DFT results

| Formula | Space group | Case | Functional | Result | measured |
|---|---|---|---|---|---|
| HfN | Fm-3m, No. 225 | Ti-for-Hf substitution, 1 out of 16 | LDA | lattice parameter a 4.433 angstrom; ⟨d⟩ from the doped site to its 6 NNs 2.202 angstrom; lattice volume change on a per-atom basis -0.875 % | - |
| BaAgBi | P6$_3$/mmc, No. 194 | - | r2SCAN | lattice parameter a 4.984 angstrom; unit-cell edge length c 9.353 angstrom | a = 4.942, c = 9.125 Å (293 K, diffraction) |
| NaBiS$_2$ | R-3m, No. 166 | - | PBEsol | lattice parameter a 4.013 angstrom; unit-cell edge length c 20.16 angstrom; ρ 5.245 g/cm3; average distance from each atom to its closest neighbor 2.841 angstrom; minimum atomic pair distance r$_{min}$ 2.819 angstrom | - |
| HfTa$_3$C$_4$ | R-3m, No. 166 | - | PBE | lattice parameter a 3.191 angstrom; unit-cell edge length c 31.30 angstrom | - |
| Sb$_2$Se$_2$Te | R3m, No. 160 | Cl-for-Te substitution, (0001)-oriented, in-plane biaxial strain of +2%, 1 of 7 sites doped | PBE+D3(BJ) | lattice parameter a 4.189 angstrom; unit-cell edge length c 27.92 angstrom; ⟨d⟩ from the doped site to its 3 NNs 2.938 angstrom; lattice volume change on a per-atom basis -0.331 % | - |
| BiSbS$_3$ | C2/m, No. 12 | - | PBE+D3(BJ) | lattice parameter a 14.22 angstrom; b 3.840 angstrom; unit-cell edge length c 8.804 angstrom; ρ 5.910 g/cm3; average distance from each atom to its closest neighbor 2.566 angstrom; conventional-cell β 93.65 degrees | - |
| ordered ZnSe$_{0.5}$Te$_{0.5}$ | P-4m2, No. 115 | Sb-for-Te substitution, with 12.5% antimony | PBEsol | lattice parameter a 4.132 angstrom; unit-cell edge length c 5.850 angstrom; ⟨d⟩ from the doped site to its 4 NNs 2.547 angstrom; lattice volume change on a per-atom basis -0.188 % | - |
| TiCo$_7$Al$_6$ | P4/mmm, No. 123 | Ge-for-Al substitution (next to 8 Co), with 8.33% germanium | PBE | lattice parameter a 2.895 angstrom; unit-cell edge length c 19.85 angstrom; ⟨d⟩ from the doped site to its 8 NNs 2.470 angstrom; lattice volume change on a per-atom basis 0.332 % | - |
| ordered AlP$_{0.5}$As$_{0.25}$Sb$_{0.25}$ | Pmm2, No. 25 | Te-for-As substitution, 1 out of 4 | PBEsol | lattice parameter a 4.034 angstrom; b 8.066 angstrom; unit-cell edge length c 5.733 angstrom; ⟨d⟩ from the doped site to its 4 NNs 2.704 angstrom; lattice volume change on a per-atom basis 1.211 % | - |
| Ti6BSn2 | P-62m | Sb substituting for Sn, 1 in 6 | PBE | lattice parameter a 7.141 angstrom; unit-cell edge length c 3.454 angstrom; ⟨d⟩ from the doped site to its 9 NNs 2.844 angstrom; lattice volume change on a per-atom basis -0.270 % | - |
| ordered ZrS$_{0.5}$Se$_{0.5}$Te | P3m1, No. 156 | Br-for-Te substitution (site 1 of 2), 1 out of 8 | PBE+D3(BJ) | lattice parameter a 3.711 angstrom; unit-cell edge length c 13.06 angstrom; ⟨d⟩ from the doped site to its 3 NNs 2.822 angstrom; lattice volume change on a per-atom basis -0.705 % | - |
| Hf$_5$C$_2$N$_3$ | C2/m, No. 12 | B-for-N substitution (site 2 of 2), 1 out of 9 | PBE | lattice parameter a 5.638 angstrom; b 3.257 angstrom; unit-cell edge length c 13.40 angstrom; ⟨d⟩ from the doped site to its 6 NNs 2.327 angstrom; lattice volume change on a per-atom basis 1.247 % | - |
| WSiC$_2$ | P6$_3$mc, No. 186 | Sb-for-Si substitution, 1 out of 8 | PBEsol | lattice parameter a 3.107 angstrom; unit-cell edge length c 11.33 angstrom; ⟨d⟩ from the doped site to its 4 NNs 2.108 angstrom; lattice volume change on a per-atom basis 2.342 % | - |
| Ga$_2$NP | P3m1, No. 156 | C-for-N substitution, with 25% carbon | PBEsol | lattice parameter a 3.452 angstrom; unit-cell edge length c 5.970 angstrom; ⟨d⟩ from the doped site to its 4 NNs 2.006 angstrom; lattice volume change on a per-atom basis -0.662 % | - |
| BiCrO$_3$ | R32, No. 155 | - | PBE | lattice parameter a 5.654 angstrom; unit-cell edge length c 14.30 angstrom; ρ 7.775 g/cm3; average distance from each atom to its closest neighbor 2.100 angstrom; average bond length from Bi to its 6 closest atoms 2.392 angstrom | BiCrO3 (perovskite, C2/c): density = 8.715 g/cm³ (from unit-cell volume) |
| ordered In$_{0.2}$Ga$_{0.8}$As | R3m, No. 160 | Hg-for-Ga substitution (site 1 of 4), 1 out of 16 | PBEsol | lattice parameter a 4.066 angstrom; unit-cell edge length c 50.15 angstrom; ⟨d⟩ from the doped site to its 4 NNs 2.583 angstrom; lattice volume change on a per-atom basis 0.710 % | - |